DFT results

| Formula | Space group | System | Method | Remark | Result | measured |
|---|---|---|---|---|---|---|
| A15 V3Ga | - | - | GGA-PBE | - | heat of formation -0.17 eV atom⁻¹ | - |
| hexagonal YAlO3 | - | - | r²SCAN | - | unit-cell edge length a 3.456 Å; length of lattice vector c 11.365 Å | a = 3.68, c = 10.52 Å ((1,0)-type) |
| CoTa2O6 | P42/mnm, #136 | on the r2SCAN+rVV10 structure | HSE | on the structure from r²SCAN+rVV10 | ε∞ 4.86 | - |
| marcasite-type RuSb2 | - | - | GGA-PBE | - | longitudinal velocity of sound 5.01 km/s; S-wave velocity VS 2.98 km/s; T_Debye 347 K | Debye temperature 359 K (single crystal, calorimetric, specific heat) |
| D019 YAl3 | - | - | r²SCAN+D4 | - | volume 19.4 Å³ per atom | - |
| Ba2ZnSi2O7 | C2/c, #15 | on the r2SCAN+rVV10 structure | r²SCAN | - | ε∞ 3.01 | - |
| chalcopyrite AgGaS2 | I-42d | - | RPBE | the highest polar mode's | TO(Γ) frequency 321 cm-1 | - |
| marcasite-type FeSe2 | Pnnm | - | rVV10 | - | C33 214 GPa; C44 65.0 GPa; C66 98.8 GPa | - |
| rutile RuO2 | - | - | r²SCAN+D4 | without LO-TO splitting | highest-frequency Γ mode without LO–TO splitting 716 cm-1 | highest zone-centre phonon 716 cm⁻¹ (rutile, single crystal, B2g, highest of Raman-active modes only, Raman scattering) |
| La3Se4 | I-43d, #220 | - | GGA-PBEsol | - | net magnetization 0.00 μB/atom | - |
| MnV2O4 | Fd-3m | - | r²SCAN+U | - | heat of formation -2.42 eV atom⁻¹ | - |
| NaCl-type CaTe | - | - | MS2 | - | heat of formation -1.74 eV atom⁻¹ | formation enthalpy -272.1 kJ/mol |